crystal & symmetry & case & theory & result & experiment \\
\hline
zircon-type calcium chromate(VI) & - & - & r2SCAN0 & computed maximum gap around the Fermi energy 4.596 eV; computed energy of the lowest unoccupied state relative to the highest occupied state 4.596 eV & - \\
S4SnTi & - & thin (110)-oriented layer, about 8 Å thick (on the ordered crystal's own axes) & LDA & IP 6.2 eV & - \\
(001) scheelite-type hafnium(IV) silicate surface & I41/a, no. 88 & 10.5 Å film & RPBE & E_vac − E_CBM 2.7 eV & - \\
HfO8Si2Sn & I-4m2, no. 119 & - & mBJ & computed maximum gap around the Fermi energy 3.975 eV; computed energy of the lowest unoccupied state relative to the highest occupied state 3.975 eV & - \\
(11-20) CdO4Zn3 surface & P3m1, no. 156 & 6.6 Å film & PBEsol & computed direct band gap 1.107 eV & CdO4Zn3 (alloy, P63mc): band gap 2.46 eV (film, near-band-edge luminescence) \\
rutile (titanium(IV) oxide) & - & - & HSE06 & computed bandgap 3.3 eV & band gap 3.0 eV (rutile) \\
dititanium monoxide (Ti2O) & - & thin (10-10)-oriented layer, about 10 Å thick, with Co for the outermost Ti & PBE & mean density of states in a window of roughly ±0.2 eV centred on EF 0.382 states/eV per atom; spin polarisation in the vicinity of the Fermi level -21.78 %; maximum atom-resolved spin moment 1.075 μ_B & - \\
Hg2Mg5S4Te4Zn & P1, no. 1 & - & MACE-MPA-0+D3(BJ) (machine-learned potential) & formation enthalpy -0.8 eV per atom & - \\
HfN8Nb4Zr3 & P-6m2, no. 187 & - & PBEsol & density ρ 8.827 g/cc; mean nearest-neighbour distance 2.211 Å; a 6.078 Å; cell parameter along the c axis 5.502 Å; mean bond length at the Zr site for 6-fold coordination 2.268 Å; mean bond length at the Hf site for 6-fold coordination 2.248 Å & - \\
(110) Ge2HfSi2Ti surface & F222, no. 22 & 10.7 Å film & r2SCAN+rVV10 & surface energy γ 2.2 J/m2 & - \\
IrPd3 & Pm-3m, no. 221 & - & PBE & compression modulus 211 GPa & - \\
(110) Al2CoPt surface & P4/mmm, no. 123 & 6.4 Å film & PBE & mean nearest-neighbour distance 2.513 Å; film thickness t from the outermost nuclear positions 4.377 Å; minimum nearest-neighbour distance 2.411 Å & - \\